DFT results

| Crystal | Symmetry | Case | expt. | Functional | Remark | Result |
|---|---|---|---|---|---|---|
| rock-salt lanthanum monosulfide | Fm-3m, cubic | - | density = 5.75 g/cm³ (cubic), a = 5.857 Å (rocksalt, powder XRD) | DFT-PBEsol | - | mass density 5.794 g cm⁻³; mean NN distance 2.904 Å; a-axis length 5.809 Å; average La-site bond length (6 nearest neighbors) 2.904 Å |
| Ti3AlB | Pm-3m, cubic | - | - | PET-OMat-S (machine-learned potential) | - | formation enthalpy -0.40 eV atom⁻¹ |
| CaCo2Ge2 | I4/mmm, tetragonal | - | - | DFT-PBE | - | volume per atom 16.5 Å³ per atom |
| Ag3Sb | Pm-3m, cubic | - | - | DFT-PBEsol | doubtful | mean magnitude of the group velocity on the Fermi surface 10.67 10⁵ m/s |
| YTiO3 | Pm-3m, cubic | on the lattice of YAlO3 | unstrained YTiO3 (phase not stated): saturation moment per atom = 0.168 μB (4.2 K, b and c are easy axes, magnetization) | PBEsol+U | - | total magnetic moment per atom 0.00 μB/atom |
| LiPbAlBi2 | Pmmm, orthorhombic | +3.6% biaxial strain in the (001) plane | - | DFT (LDA) | - | calculated Eg 0.00 eV |
| ZrTaPdZn | P4mm, tetragonal | - | - | MACE-MPA-0 (machine-learned potential) | - | second-order elastic constant C11 136.9 GPa; second-order elastic constant C12 161.3 GPa; second-order elastic constant C13 107.8 GPa; second-order elastic constant C33 147.6 GPa; second-order elastic constant C44 56.80 GPa |
| SrHfO3 | Pm-3m | at 20 GPa | - | GLLB-SC | doubtful | hole effective mass mh* harmonically averaged over directions 1.447 m_0 |
| T′-lanthanum cuprate | I4/mmm, tetragonal | +1.5% uniaxial strain along [100], other dimensions held | - | DFT-PBEsol | - | E(ε) − E(0) 2.061 meV/atom; σ (uniaxial, tension positive) 3.441 GPa |
| BaSrHfNbO6 | P4_2/mmc, tetragonal | - | - | AM05 | doubtful: it includes the strain energy of another functional's geometry | ΔE relative to the F-43m configuration -2.159 meV/atom |
| TiWRu2N2 | P4mm | - | - | PET-OMat-S (machine-learned potential) | - | minimum optical phonon frequency ω_min at the Γ point (imaginary modes negative) -255.8 cm-1 |
| BaMnF4 (barium manganese fluoride) | Cmc2_1, orthorhombic | on the lattice of BaCuF4 | - | DFT-PBE | - | mean NN distance 2.157 Å; average Mn-site bond length (6 nearest neighbors) 2.107 Å |
| FeMg2TaO6 | Fm-3m, cubic | - | - | DFT-PBEsol | - | mass density 5.825 g cm⁻³; mean NN distance 2.019 Å; a-axis length 7.577 Å; average Mg-site bond length (12 nearest neighbors) 2.679 Å |
| SrC2N2S2 | C2/c, monoclinic | - | - | HSE06@PBE | - | calculated Eg 5.01 eV |
| ordered Sn0.25Ge0.75S | Cm, monoclinic | - | Sn0.25Ge0.75S (Pnma): band gap = 1.4 eV (nanostructure, diffuse reflectance) | TPSS | - | calculated Eg 0.32 eV |
| ordered Hf0.5Zr0.5SSe | - | freestanding sheet | - | PBE0@PBE | - | calculated Eg 2.25 eV |
| SbGaPAs | R3m, rhombohedral | - | - | DFT-PBE | - | electronic DOS in a window of about ±0.2 eV centered on the Fermi energy 0.208 states/eV per atom; mean magnitude of the group velocity on the Fermi surface 4.090 10⁵ m/s |
| LiBiO3 (lithium bismuthate) | R-3c, rhombohedral | -1% biaxial strain in the (0001) plane | - | DFT-PBEsol | - | me* 0.55 m_0 |
| NaPbVO4 | Pnma, orthorhombic | - | - | PBE+U | - | calculated E_CBM − E_VBM over the mesh k-points only (may exceed the true Eg, taken as 0 if below 0.1 eV) 2.44 eV |
| WZrS2Te2 | Pm | +1.6% uniaxial strain along [010] | - | PBE+D3(BJ) | - | volume per atom 23.6 Å³ per atom |
| MgCu7S6Se2 | P3m1, trigonal | - | - | DFT-r2SCAN | - | electronic DOS in a window of about ±0.4 eV centered on the Fermi energy 0.724 states/eV per atom |
| tetragonal LaVO4 | I41/amd | -1% biaxial strain in the (100) plane | unstrained LaVO4 (P21/c): volume = 13.90 Å³/atom (293 K, diffraction) | DFT-PBE | - | volume per atom 15.3 Å³ per atom |
| ordered CsI0.5Br0.5 | Fm-3m, cubic | - | - | DFT-PBEsol | without LO-TO splitting | highest Γ-point phonon frequency 70 cm-1 |
| Co3Pd2Ge2Si3 | Cmmm | at 8 GPa | - | DFT-PBEsol | - | volume per atom 12.0 Å³ per atom |
| Th2PO2I | P4mm, tetragonal | - | - | MACE-MPA-0 (machine-learned potential) | - | volume per atom 21.9 Å³ per atom |
| HgPb2Sn | Cm | at 3 GPa | - | LDA (VWN) | - | DOS(EF) 0.478 states/eV per atom; mean magnitude of the group velocity on the Fermi surface 10.73 10⁵ m/s |
| Ba3Ti3O8 | C2/m, monoclinic | +2% uniaxial strain along [100] | - | DFT-PBE | - | electronic DOS in a window of about ±0.4 eV centered on the Fermi energy 0.307 states/eV per atom; spin polarization ratio near the Fermi energy 45.22 %; largest local magnetic moment (spin contribution) 0.514 μB; E(ε) − E(0) 3.081 meV/atom; σ (uniaxial, tension positive) 3.473 GPa |
| Mg4PbP2Bi2 | P4/mmm | - | - | DFT-PBE | doubtful: it includes the strain energy of another functional's geometry | formation enthalpy -0.18 eV atom⁻¹ |
| ordered Ga0.8Al0.2As | Cm, monoclinic | +2% uniaxial strain along [010], other dimensions held | - | DFT-PBE | doubtful: the gap is so narrow that the bands may be inverted | hole effective mass mh* harmonically averaged over directions 0.083 m_0 |
| InSbTe3 | Immm, orthorhombic | at 4 GPa | - | DFT (LDA) | doubtful | electronic DOS in a window of about ±0.2 eV centered on the Fermi energy 0.339 states/eV per atom |
| ReTe2 | Pa-3 | - | - | PET-OMat-S (machine-learned potential) | doubtful: it includes the strain energy of another functional's geometry | formation enthalpy 0.26 eV atom⁻¹ |
| GeTaCSn | Pmm2, orthorhombic | - | - | MACE-MPA-0 (machine-learned potential) | doubtful: it relaxed to a cell whose proportions differ from the given one's by over 8%; without LO-TO splitting | highest Γ-point phonon frequency 430 cm-1 |